DFT results

formula & space group & case & expt. & theory & remark & result \\
\hline
cubic LiGaC & F$\bar{4}$3m, #216 & - & - & GGA-PBEsol & - & relative permittivity ε$_r$ (electronic contribution, averaged over directions) 8.680; zero-frequency electronic refractive index (directional average) 2.946; optical birefringence (extraordinary minus ordinary) 0.000 \\
monoclinic CsK$_2$Rb$_2$F$_5$ & C2/m, #12 & - & - & r²SCAN+D3(BJ) & - & relative permittivity ε$_r$ (electronic contribution, averaged over directions) 2.066; zero-frequency electronic refractive index (directional average) 1.438 \\
ZnCdAt4 & I-4 & 1 + 1 superlattice & - & GGA-PBEsol & - & relative permittivity ε$_r$ (electronic contribution, averaged over directions) 5.778; zero-frequency electronic refractive index (directional average) 2.404; optical birefringence (extraordinary minus ordinary) 0.037 \\
tetragonal Rb$_3$KNa$_4$S$_4$ & I4mm, #107 & - & - & r²SCAN & - & relative permittivity ε$_r$ (electronic contribution, averaged over directions) 3.289; zero-frequency electronic refractive index (directional average) 1.813; optical birefringence (extraordinary minus ordinary) 0.008 \\
rhombohedral CsRbSn$_2$O$_3$ & R$\bar{3}$m, #166 & pressurized to 1.5 GPa & - & r²SCAN & doubtful & relative permittivity ε$_r$ (electronic contribution, averaged over directions) 4.548 \\
orthorhombic Cs$_2$SnBrI$_3$ & Immm, #71 & - & - & r²SCAN & doubtful: two programs disagree under PBEsol & relative permittivity ε$_r$ (electronic contribution, averaged over directions) 4.822; zero-frequency electronic refractive index (directional average) 2.196 \\
cubic BaTiO$_3$ & Pm$\bar{3}$m, #221 & - & refractive index 2.4 (cubic, single crystal, approximate, above Curie point, interferometry); BaTiO3 (P4mm): electronic permittivity 5.76 (approximate, square of visible refractive index 2.4); BaTiO3 (tetragonal, P4mm): size of the birefringence 0.055 (single crystal, 298 K, negative, n_c - n_a = -0.055) & r²SCAN & - & relative permittivity ε$_r$ (electronic contribution, averaged over directions) 6.041; zero-frequency electronic refractive index (directional average) 2.458; optical birefringence (extraordinary minus ordinary) 0.000 \\
B3 BeSe & - & pressurized to 20 GPa & BeSe (F-43m) at ambient pressure: electronic permittivity 6.1 & r²SCAN+D4 & - & relative permittivity ε$_r$ (electronic contribution, averaged over directions) 5.874; zero-frequency electronic refractive index (directional average) 2.424; optical birefringence (extraordinary minus ordinary) 0.000 \\
rhombohedral CsZnCdBO$_3$Cl$_2$ & R3, #146 & - & - & r²SCAN & - & relative permittivity ε$_r$ (electronic contribution, averaged over directions) 2.421; zero-frequency electronic refractive index (directional average) 1.556; optical birefringence (extraordinary minus ordinary) -0.003 \\
orthorhombic Na$_2$Be$_2$AsP & Imma, #74 & - & - & r²SCAN & - & relative permittivity ε$_r$ (electronic contribution, averaged over directions) 6.986; zero-frequency electronic refractive index (directional average) 2.643 \\
NiAs-type MgS & - & - & MgS (B1, Fm-3m): refractive index 2.271 (at 589 nm); MgS (rock salt, Fm-3m): electronic permittivity 5.1 & GGA-PBEsol & - & relative permittivity ε$_r$ (electronic contribution, averaged over directions) 5.571; zero-frequency electronic refractive index (directional average) 2.360; optical birefringence (extraordinary minus ordinary) 0.007 \\
monoclinic NaSbO$_2$ & C2/c, #15 & - & - & PBEsol+D3(BJ) & - & relative permittivity ε$_r$ (electronic contribution, averaged over directions) 4.455; zero-frequency electronic refractive index (directional average) 2.111 \\
tetragonal Li$_2$TlI$_3$ & P$\bar{4}$m2, #115 & pressurized to 4 GPa & - & GGA-PBEsol & - & relative permittivity ε$_r$ (electronic contribution, averaged over directions) 5.051; zero-frequency electronic refractive index (directional average) 2.247; optical birefringence (extraordinary minus ordinary) -0.109 \\
AuSiAs & R3m & - & - & GGA-PBEsol & doubtful & relative permittivity ε$_r$ (electronic contribution, averaged over directions) 13.65; zero-frequency electronic refractive index (directional average) 3.695 \\
tetragonal TlInSeCl$_6$ & I$\bar{4}$, #82 & uniaxially strained by -2.4% along [001] & - & GGA-PBEsol & - & relative permittivity ε$_r$ (electronic contribution, averaged over directions) 5.180; zero-frequency electronic refractive index (directional average) 2.276 \\
cubic MgTiIrGa & F$\bar{4}$3m, #216 & - & - & GGA-PBEsol & doubtful & relative permittivity ε$_r$ (electronic contribution, averaged over directions) 21.53; zero-frequency electronic refractive index (directional average) 4.640 \\